Calculated properties

## Hf2Co7 (110) (Fmmm)
r2SCAN meta-GGA results
surface energy per unit area: 2.43 J m-2

## VP2O7 (P2_1)
G0W0 from HSE06 results
minimum direct quasiparticle gap within a single spin channel (G_0W_0, HSE06 starting point): 3.73 eV
spin splitting of the conduction band edge (HSE06+G0W0): 0.61 eV
G₀W₀(HSE06) fundamental gap: 3.73 eV
VBM exchange splitting ΔE_ex (G₀W₀/HSE06): 1.19 eV

## barium nitride hydride (R-3m)
r2SCAN meta-GGA results
E_form: -0.67 eV atom⁻¹

## Cd3Ga2S6 (R3)
r2SCAN+rVV10 results
shear modulus: 17 GPa
Young's modulus: 46 GPa

## AgMgGaSe3 (C222_1), pH: 7
a Pourbaix diagram (r2SCAN+rVV10, with tabulated energies of ions and oxides) results
thermodynamic driving force for aqueous decomposition at pH 7 and a potential of 1.23 V: 2.87 eV atom⁻¹
atomic fraction lost to dissolution or gas evolution at pH 7 and 1.23 V (excluding O and H): 83 %
volume of oxygen-bearing solid decomposition products relative to the original volume at 1.23 V and pH 7: 0.2

## Zn2SiTe4 (I-42m)
DD-RSH-CAM with spin-orbit coupling results
offset of the lowest direct gap above the band gap calculated with DD-RSH-CAM: 0.59 eV

## Ca3SbP (310) (Pm-3m)
r2SCAN+rVV10 results
remark: perhaps lowered by a distortion
surface energy per unit area: 0.61 J m-2

## Na2PtH6 (Fm-3m)
AFQMC on cohesion (against r2SCAN) results
change in cohesive energy on going from DFT to auxiliary-field QMC: 0.03 eV atom⁻¹

## Ag2MgGeS4 (P-42m)
AFQMC on cohesion (against r2SCAN) results
change in cohesive energy on going from DFT to auxiliary-field QMC: 0.06 eV atom⁻¹

## HfV3O9 (Cc)
r2SCAN+U results
calculated density: 3.61 g/cm3
decomposition energy (negative if stable): 51 meV/atom

## perovskite YVO3 (100) (Pnma)
r2SCAN meta-GGA results
surface energy per unit area: 1.50 J m-2

## Nb3GaSi (201) (Cmmm)
r2SCAN meta-GGA results
E_vac − E_F: 4.38 eV

## AsCl3 (P212121), (111) surface
r2SCAN+rVV10 results
surface energy per unit area: 0.13 J m-2

## Pb3CdSe4 (Pm-3m)
r2SCAN+rVV10 results
calculated density: 7.95 g/cm3
decomposition energy (negative if stable): 60 meV/atom
atomisation energy per atom: 3.30 eV atom⁻¹
density of states at the Fermi energy: 0.07 per eV per atom

## InSbSe2 (R-3m)
r2SCAN+rVV10 results
K_0: 44 GPa

## BaCu4S4 (110) (I4/m)
r2SCAN meta-GGA results
E_vac − E_F: 3.27 eV

## Lu3AlO6 (R-3)
r2SCAN meta-GGA results
calculated density: 8.71 g/cm3
decomposition energy (negative if stable): 33 meV/atom
atomisation energy per atom: 7.07 eV atom⁻¹

## MnFe5Al4 (Pmmm)
r2SCAN meta-GGA results
maximum local magnetic moment: 3.49 Bohr magnetons
saturation magnetisation μ_0M_s: 0.00 T
abs(P(E_F)): 0.00 %

## Ca2Al3Si (R-3m)
r2SCAN meta-GGA results
magnetic moment: 0.00 μB per atom

## Sm3Rh2Ge3 (Cmcm)
r2SCAN meta-GGA results
E_form: -0.99 eV atom⁻¹

## FeIrO4 (Cmmm)
r2SCAN meta-GGA results
magnetic moment: 0.52 μB per atom

## SnV2O6 (C2/m)
r2SCAN+U results
magnetic moment: 0.00 μB per atom

## Ca3MgO4 (Cmmm)
r2SCAN meta-GGA results
magnetic moment: 0.00 μB per atom

## AlSiCN (Pmn2_1)
r2SCAN meta-GGA results
volume per atom: 10.4 Å^3/atom